Q: What does MACE-MPA-0 (a learned potential that was trained on PBE), at its own relaxed structure and not DFT's give for rock salt scandium nitride (space group Fm-3m)?
A: The volume is 12 Å³/atom.
Experiment gives ScN (Fm-3m) a volume of 10.94 Å³/atom (diffraction).

Task: estimate the DFT (r2SCAN) result for monazite lanthanum phosphate.
Answer: isotropic shear modulus 53.8 GPa, isotropic Young's modulus 140 GPa, elastic constant C11 253 GPa, elastic constant C12 74.6 GPa, elastic constant C13 71.1 GPa and elastic constant C44 47.0 GPa
As measured, it has a shear modulus of 51 GPa (polycrystal) and a Young's modulus of 133 GPa (monazite).

Q: What does r2SCAN+D3 give for zircon-type holmium phosphate (remark: without LO-TO splitting)?
A: The top optical phonon is 1069 cm-1.
Experiment gives it a highest zone-centre phonon of 1055 cm⁻¹ (295 K, micro-Raman).

Task: estimate the B3LYP result for KZn4(BO3)3 (space group P2/c).
Answer: computed least direct gap 4.94 eV